Task: estimate the PBE+D3(BJ) result for Ga2AlSb3 (Imm2) (remark: doubtful: it includes the strain energy of another functional's geometry).
Answer: formation energy -0.11 eV/atom

Task: estimate the LDA result for a (001)-oriented monoclinic ordered Ge$_{0.5}$Si$_{0.5}$O$_2$ surface (P2$_1$) (film 21.1 angstroms in thickness).
Answer: electron affinity 5.66 eV

Task: estimate the LDA result for rhombohedral Al$_4$Cd$_2$SSe$_7$ (R3m).
Answer: mean electron effective mass 0.12 m_e

Q: What does PET-OMat-S (machine-learned potential) give for a neutral As vacancy (site 3 of 5) in Ga4AlAs5 (Cm) (30-atom cell, from the pure elements)?
A: The formation energy is 3.26 eV.

Q: What does LDA give for an atomically thin sheet of SSbScSe$_2$ (remark: doubtful)?
A: The electron affinity is 3.82 eV.

Task: estimate the r2SCANh result for P substituting for O (next to 1 Hf and 2 Zr) in HfZr2TiO8 (Cmmm) (1 in 16).
Answer: calculated widest gap near the Fermi level 1.551 eV, calculated gap between filled and empty levels 1.551 eV, net spin moment of the cell 1 μB and largest spin moment on one atom 0.347 μB

Q: What does PBE give for CrTaO4 (I-4m2)?
A: The net magnetic moment is 0.50 μB/atom.

Task: estimate the PBEsol+D3 result for an atomically thin sheet of Janus SSeSn (3L) (remark: doubtful).
Answer: electron affinity 5.58 eV

Task: estimate the r2SCAN result for a (100)-oriented orthorhombic N$_2$TaW surface (Imm2) (film 4.4 angstroms in thickness).
Answer: density of states within about 0.2 eV of the Fermi level 0.836 states/eV per atom

Task: estimate the LDA result for monoclinic Cl$_6$Mg$_2$Zn (C2/m).
Answer: mean electron effective mass 0.37 m_e

Q: What does PBEsol give for a (001)-oriented C54-titanium disilicide surface (film 17.0 angstroms in thickness)?
A: The mean distance to the nearest neighbour is 2.508 Å, the distance between the film's outermost nuclei is 14.89 Å and the shortest distance between two atoms is 2.482 Å.

Q: What does HSE06 give for an atomically thin sheet of monoclinic Bi$_2$Sb$_2$SeTe$_5$ (P2/m) (layer number N = 1)?
A: The electron affinity is 4.31 eV.

Task: estimate the PBE result for the neutral O vacancy (V$_\text{O}$) (4-fold site) in orthorhombic sodium ferrate(VI) (Na$_2$FeO$_4$) (Cmcm) (supercell size: 28 atoms).
Answer: net spin moment of the cell 8 μB and largest spin moment on one atom 1.410 μB

Q: What does revPBE+D3(BJ) give for a (100)-oriented tetragonal Cl$_4$H$_2$Mg$_3$ surface (I4/mmm) (film 3.6 angstroms in thickness)?
A: The electron affinity is 2.90 eV.

In experiments on Cu3Sn (Pmmn), the volume is 14.05 Å³/atom (diffraction).
Task: estimate the PBEsol result for ε-Cu$_3$Sn (Pmmn).
Answer: volume 13.9 Å³/atom

Q: What does LDA give for a (100)-oriented tetragonal AsGa$_3$Sb$_2$ surface (I-4m2) (film 6.3 angstroms in thickness) (remark: doubtful: it includes the strain energy of another functional's geometry)?
A: The surface energy is 0.70 J/m2.